RhKFr$_{2}$F$_{6}$ (Fm$\bar{3}$m)
functional: hybrid DFT (HSE06)
calculated least direct gap: 4.62 eV
calculated band gap with spin-orbit coupling: 4.50 eV
calculated least direct gap with spin-orbit coupling: 4.50 eV

BiSeI (P21/m)
functional: hybrid DFT (HSE06)
calculated least direct gap: 2.09 eV
calculated band gap with spin-orbit coupling: 1.04 eV
calculated least direct gap with spin-orbit coupling: 1.15 eV
lab value: BiSeI (Pnma): smallest direct gap = 1.39 eV (film, room-temperature photoluminescence peak), optical gap = 1.28 eV (optical absorption)

InRhI6 (C2)
functional: r2SCAN+rVV10
calculated least direct gap: 1.57 eV
calculated band gap with spin-orbit coupling: 1.25 eV

PrH$_{2}$I (R$\bar{3}$m)
functional: hybrid DFT (HSE06)
remark: 4f levels left out
calculated least direct gap: 2.69 eV
calculated band gap with spin-orbit coupling: 2.39 eV
calculated least direct gap with spin-orbit coupling: 2.64 eV